Simulation summary

ScP in Fm-3m (on the lattice of GaP) was studied in MACE-MPA-0 (machine-learned potential), where its G_H equals 98.69 GPa, its isotropic Young's modulus in the Voigt–Reuss–Hill (VRH) scheme equals 243.6 GPa, its elastic constant C11 equals 419.1 GPa, its elastic constant C12 equals 19.68 GPa, its elastic constant C44 equals 58.97 GPa and its ν (Hill average) equals 0.234.
Within PET-OMat-S (machine-learned potential), Fe2 Pt2 V1 in #12 is found to have a G_H of 62.91 GPa, an isotropic Young's modulus in the Voigt–Reuss–Hill (VRH) scheme of 166.1 GPa, a ν (Hill average) of 0.320, a longitudinal acoustic velocity (polycrystalline average) of 4.196 km s⁻¹, a polycrystalline transverse sound velocity of 2.159 km s⁻¹ and an elastic Debye temperature θ_D of 301.6 K.
Within MS0, C1 N3 Zr4 in #65 is found to have a density of electronic states g(E) within roughly 0.2 eV on either side of the Fermi level of 0.284 states/eV per atom.
Within HSE06 hybrid DFT, Ga1 In7 P5 Sb3 in #160 ((0001) in-plane biaxial strain of +0.75%) is found to have an atomic volume of 28.6 Å^3/atom.
Within DFT-LDA, S1 Si1 in #36 (+2.25% uniaxial strain parallel to [100]) is found to have an atomic volume of 20.8 Å^3/atom.
Ag3 Na2 P2 Rb1 in #166 was studied in HSE06 hybrid DFT, where its atomic volume equals 24.2 Å^3/atom.
In5 P3 Sb2 in #44 ((001) in-plane biaxial strain of +4.5%) was studied in HSE06 hybrid DFT, where its calculated minimum direct band gap equals 0.312 eV.
Au2 Ta3 in #139 was studied in RPA@r²SCAN, where its formation energy equals -0.17 eV per atom.
Within r2SCAN meta-GGA, Mn1 O6 Sc2 Zr1 in #146 is found to have a maximum atom-resolved spin moment of 4.508 μ_B.
Within N12-SX, H6 K1 Mn1 Na1 in #216 (remark: doubtful) is found to have an orientationally averaged effective hole mass (harmonic average) of 1.779 m_e.
Experimentally, Ba2 In2 O5 (Ima2) has an optical gap of 2.94 eV (at an unstated temperature, by diffuse reflectance spectroscopy, on a polycrystal). Ba2 In2 O5 in #46 (-2% uniaxial strain parallel to [010]) was studied in DFT (PBEsol), where its calculated band gap equals 0.94 eV.
Np1 P1 in #194 was studied in LDA+U, where its calculated band gap equals 0.00 eV.
Within DFT-LDA, C7H5BrO2 in P21 (remark: doubtful) is found to have an orientationally averaged effective hole mass (harmonic average) of 3.148 m_e.
Within DFT (PBEsol), Fe1 Ru1 Ta1 Tl1 in #216 is found to have a calculated band gap of 0.00 eV.
Within HSE06 hybrid DFT, Hf3 In3 Zr2 in #71 is found to have a calculated band gap of 0.00 eV.
Within PET-OMat-S (machine-learned potential), As2 Ge1 Pb1 in #115 (remark: doubtful: the cell is unstable against strain in DFT) is found to have an elastic constant C11 of 40.30 GPa, an elastic constant C12 of 24.37 GPa, an elastic constant C13 of 43.72 GPa, an elastic constant C33 of 77.22 GPa and an elastic constant C44 of -19.83 GPa.